DFT results

1. MgCdZn$_2$ [No. 119]: HSE (remark: doubtful: it includes the strain energy of another functional's geometry) enthalpy of formation 0.0 eV atom⁻¹
2. Ca6Te2Se3 [C2/m]: GGA-PBEsol enthalpy of formation -1.7 eV atom⁻¹
3. Mg$_2$Cd$_2$Se$_3$S [No. 44]: r²SCAN (remark: doubtful) m$_e$* 0.30 m_0
4. GdLaON [P2/m]: GGA-PBEsol (remark: doubtful: the cell and its end members may not have kept one structure) mixing energy relative to GdLaO$_2$ and GdLaN$_2$ in the R-3m structure -63.59 meV/atom
5. Ba$_3$Sr [No. 65]: GGA-PBEsol lowest zone-center optical phonon frequency (negative if imaginary) 17.54 cm-1, electron-phonon coupling constant λ 0.272, electron mean free path (EMFP) at room temperature 8.705 nm
6. Ti6Al3CN2 [Cm]: MACE-MPA-0 (machine-learned potential) enthalpy of formation -1.0 eV atom⁻¹
7. NaSnI3 [Cmc21]: M08-HX theoretical smallest direct gap 5.021 eV
8. Ni$_2$Ga$_2$Al [No. 164]: GGA-PBEsol lowest zone-center optical phonon frequency (negative if imaginary) 149.2 cm-1
9. AgPO3 [C2/m]: HSE theoretical smallest direct gap 1.929 eV, hole eff. mass (directional harmonic avg.) 1.022 m_0
10. Fe$_6$ZnGe [No. 123]: r²SCAN lowest zone-center optical phonon frequency (negative if imaginary) 153.8 cm-1
11. Ga$_3$AsSb$_2$ [No. 156]: GGA-PBEsol density of states N(E) averaged over approximately E$_F$ ± 0.2 eV 0.040 states/eV per atom
12. In$_5$Al$_2$P$_7$ [No. 160]: HLE16 m$_e$* 0.14 m_0
13. V$_5$Mo [No. 164], biaxial ε$_∥$ = -1.2%, (0001) plane: GGA-PBEsol lowest zone-center optical phonon frequency (negative if imaginary) 186.3 cm-1
14. SnGe$_{12}$Si$_3$ [No. 156], biaxial ε$_∥$ = +1.5%, (0001) plane: HISS theoretical electronic band gap 0.4 eV
15. Au2S [Pn-3m], +1.6% uniaxial strain along [111]: CHGNet 0.3.0 (machine-learned potential) volume 26 Å³ per atom; vs lab value: unstrained Au2S (Pn-3m): volume = 21.09 Å³/atom (diffraction)
16. Ba$_2$CaWO$_6$ [No. 12], +2% strain along [001], no Poisson relaxation: r²SCAN E$_{strain}$ 3.838 meV/atom, uniaxial stress (+ tensile, − compressive) 4.026 GPa
17. Zn$_2$Hg$_4$TeSe$_5$ [No. 8]: r²SCAN volume 28 Å³ per atom
18. Nb$_5$Ir [No. 65]: HSE (remark: without LO-TO splitting) highest Γ-point phonon frequency 259 cm-1
19. NaScTe$_2$ [No. 194]: LDA lowest zone-center optical phonon frequency (negative if imaginary) 23.84 cm-1
20. RbNaH2I4 [I222]: HSE speed of sound (shear waves, polycrystal) 0.896 km/s, Θ$_D$ (elastic) 89.24 K
21. Mg$_3$O$_2$Se [No. 71]: PBEsol+D3(BJ) volume 13 Å³ per atom
22. SiC [No. 24], biaxial ε$_∥$ = -0.5%, (001) plane: GGA-PBEsol E$_{strain}$ 0.524 meV/atom, average of the two in-plane principal stresses (tension taken as positive) -1.497 GPa
23. RbCdP [P-6m2]: LDA lowest zone-center optical phonon frequency (negative if imaginary) 80.84 cm-1
24. CoRhAs2 [Pmn21]: LDA theoretical electronic band gap 0.0 eV